Simulation summary

tetragonal TiAu₂ in #139 | GGA-PBEsol | volume 16 Å³/atom [measured: volume 16.74 Å³/atom (diffraction)]
C1b MnAuSn, (211) face | r²SCAN | surface energy per unit area 1.1 J/m²
orthorhombic La₄Pt₂Bi in #63 | r2SCAN+rVV10 | calculated density 8.64 g/cm³ | energy above the lowest-energy combination of other phases 52 meV/atom | E_coh 5.59 eV per atom | DOS at the Fermi level 0.65 per eV per atom
monoclinic strontium dialuminate (SrAl₄O₇) in #15 | HSE | calculated electronic band gap 5.5 eV [measured: SrAl4O7 (C2/c): optical gap 5.11 eV (powder, doped with 15% Dy3+, combustion synthesis, UV absorption)]
trigonal ordered Mg₀.₁₂₅Cd₀.₈₇₅O in #156, (0001) face | r²SCAN (remark: may be polar) | surface energy per unit area 1.1 J/m²
ZnSb2O4 in P42/mbc | r²SCAN | total magnetic moment per atom 0.0 μ_B/atom
monoclinic Ti₂CuSi₂ in #12 | r²SCAN | total magnetic moment per atom 0.0 μ_B/atom
NaAs in P212121 | r²SCAN | total magnetic moment per atom 0.0 μ_B/atom